Computed values

crystal; system; expt.; method; result
Ti2Hf; (100)-oriented film, t_film ≈ 7 Å, surface ∥ parent {111}_cubic, outermost Ti → Ta; -; DFT (PBE); work function 4.47 eV
antiferrodistortive strontium titanate(100) surface; film thickness 5.5 Å; SrTiO3 (cubic perovskite, Pm-3m): ionisation energy 7.5 eV ((001) face, photoelectron spectroscopy); DFT (PBE); ionization energy 5.48 eV